{"formula": "ordered Ba0.8Sr0.2ZrO3", "sg": "Cmmm", "case": "+2.25% (001) biaxial strain", "xc": "DFT-PBE", "lattice constant a [Å]": 6.099, "b-axis length [Å]": 30.47, "unit cell dimension c [Å]": 4.170, "theoretical density [g/cc]": 5.713, "mean nearest-neighbor separation [Å]": 2.294, "distance from zirconium to the closest atom in its first coordination shell [Å]": 2.085}
{"formula": "Bi2O2Te", "sg": "I4/mmm", "xc": "DFT-PBEsol", "theoretical density [g/cc]": 9.680, "mean nearest-neighbor separation [Å]": 2.547, "lattice constant a [Å]": 3.964, "unit cell dimension c [Å]": 12.61, "mean Te-site bond distance (CN = 20) [Å]": 3.641, "experiment": "a = 3.98, c = 12.7 Å (tetragonal layered)"}
{"formula": "ordered Hf0.5Zr0.5TaSe4", "sg": "P2/m", "xc": "PBE+D3(BJ)", "theoretical density [g/cc]": 7.778, "mean nearest-neighbor separation [Å]": 2.631, "lattice constant a [Å]": 6.197, "b-axis length [Å]": 3.581, "unit cell dimension c [Å]": 12.15, "angle between the a and c axes of the conventional cell [degrees]": 90.04}
{"formula": "ordered Hf0.125Zr0.5Ti0.375Si", "sg": "Pm", "case": "-0.75% (001) biaxial strain", "xc": "DFT-PBE", "V/N [A^3/atom]": 16}